Computed values

According to DFT-r2SCAN, SrNiSi2 in Cmcm has a volumetric mass density of 4.599 g/cm^3, an average nearest-neighbor distance ⟨d<sub>NN</sub>⟩ of 2.540 angstrom, a lattice parameter along the a axis of 4.291 angstrom, a lattice constant b of 16.95 angstrom, a unit cell dimension c of 4.021 angstrom and a mean radius of the first coordination shell around the silicon site of 2.400 angstrom.
According to DFT-PBEsol, Cd2 O8 Si1 Sn2 in No. 12 (7.5 GPa) has a volume of 12 Å³ per atom.
At the DFT-r2SCAN level, Ba4 I1 Sb1 Te2 in No. 139 shows a volumetric mass density of 4.890 g/cm^3, an average nearest-neighbor distance ⟨d<sub>NN</sub>⟩ of 3.476 angstrom, a lattice parameter along the a axis of 7.074 angstrom, a unit cell dimension c of 14.29 angstrom and a ⟨d⟩ from the I site to its 6 NNs of 3.617 angstrom.
According to r2SCAN-L, Be1 Mg6 Te7 in No. 146 has a hole effective mass m<sub>h</sub>* harmonically averaged over directions of 0.462 m_0.
According to MACE-MPA-0 (machine-learned potential), MoPt2Cu in I4/mmm has a lowest ω<sub>opt</sub>(Γ) (< 0 if imaginary) of 112.3 cm^-1.
At the DFT-r2SCAN level, Li2 Mg1 Si1 Te4 in No. 121 shows a calculated E<sub>gap</sub> of 1.8 eV.
At the DFT-HSE06 level, Ag1 In5 S7 Se1 in No. 160 shows a calculated E<sub>gap</sub> of 1.0 eV.
According to MS1, Pt3 Re1 in No. 194 has a formation enthalpy of 0.0 eV atom⁻¹.
At the SCAN level, W3MoO12 in I4mm (remark: doubtful: it includes the strain energy of another functional's geometry) shows a formation enthalpy of -2.2 eV atom⁻¹.
According to PET-OMat-S (machine-learned potential), SrCaPd2Al6 in Amm2 has a volume of 21 Å³ per atom.
At the PET-MAD-S 1.6+D3(BJ) (machine-learned potential) level, ordered In<sub>0.875</sub>Ga<sub>0.125</sub>Sb in No. 115 shows a formation enthalpy of -0.2 eV atom⁻¹.
According to DFT-PBEsol, Na2TlNbO4 in I-42m has a formation enthalpy of -2.0 eV atom⁻¹.
According to DFT-PBEsol, SrMgNiPdSi2 in P21/m has a volume of 18 Å³ per atom.
At the DFT-r2SCAN level, Ge1 Ni1 Ti1 in No. 189 (5 GPa) shows a volume change of -2.719 %.
At the PET-OMAD-S (machine-learned potential) level, C1 Si1 W3 in No. 63 shows a formation enthalpy of -0.1 eV atom⁻¹.
At the DFT-PBEsol level, Ga1 Ir2 Ti1 in No. 139 (-1% [001] uniaxial strain) shows a volume of 14 Å³ per atom.
According to DFT-HSE06, Al1 Ni1 Ta6 in No. 200 has a bulk modulus B<sub>0</sub> of 199 GPa.
According to SevenNet-0 (machine-learned potential), Ag1 Co1 Cu1 Ni1 in No. 25 has a volume of 13 Å³ per atom.
At the DFT-r2SCAN level, Nb2V3Pt in Cmmm shows a volume of 15 Å³ per atom.
At the DFT-PBEsol level, RuPt2NiAl4 in Cmmm (-2% biaxial strain in the (010) plane) shows a calculated E<sub>gap</sub> of 0.0 eV.
According to DFT-PBEsol, LaNiBi in P63/mmc has a formation enthalpy of -0.6 eV atom⁻¹.
At the Stillinger-Weber (force field) level, Cd2 S2 Se3 Te1 Zn4 in No. 8 (+1% [001] uniaxial strain) shows a volume of 25 Å³ per atom.
At the PET-OMat-S (machine-learned potential) level, Al3 Ni1 Pt1 in No. 156 shows a volume of 15 Å³ per atom.
According to PET-OMat-S (machine-learned potential), Cu1 Hf1 N1 S1 in No. 166 has a formation enthalpy of -1.1 eV atom⁻¹.
According to DFT-PBEsol, cubic tricopper nitride has a volume of 14 Å³ per atom. When Cu3N (Pm-3m) is measured, the volume is 13.87 Å³/atom (diffraction).
According to DFT (LDA), copper selenophosphate (Cu<sub>3</sub>PSe<sub>4</sub>) in No. 121 has a formation enthalpy of -0.1 eV atom⁻¹.
According to DFT-PBEsol, Fe5PdNi6 in Cmmm has a lattice parameter along the a axis of 3.532 angstrom, a lattice constant b of 10.65 angstrom, a unit cell dimension c of 7.100 angstrom, a volumetric mass density of 9.172 g/cm^3, an average nearest-neighbor distance ⟨d<sub>NN</sub>⟩ of 2.468 angstrom and a min. Ni–1NN distance of 2.454 angstrom.
At the PBE0 level, S5 Te1 Zn6 in No. 157 shows a calculated E<sub>gap</sub> of 3.6 eV.
According to DFT-PBEsol, Al1 Na1 Si1 in No. 129 (+1% (001) biaxial strain) has a volume of 21 Å³ per atom. In the lab, unstrained Al1 Na1 Si1 (P4/nmm) shows a volume of 21.03 Å³/atom (diffraction).
According to rVV10, C<sub>5</sub>H<sub>9</sub>NO<sub>6</sub>S in No. 2 has a volume of 10 Å³ per atom. Measurements on it find a volume of 10.08 Å³/atom (295 K, diffraction).
According to EAM (force field), Ti2Co3Al3 in P4mm (remark: without LO-TO splitting) has a highest-frequency Γ mode without LO–TO splitting of 320 cm^-1.
According to PET-OMat-S (machine-learned potential), ordered Ta<sub>0.5</sub>Nb<sub>0.5</sub>Au<sub>3</sub>Zn<sub>2</sub> in No. 123 has a volume of 17 Å³ per atom.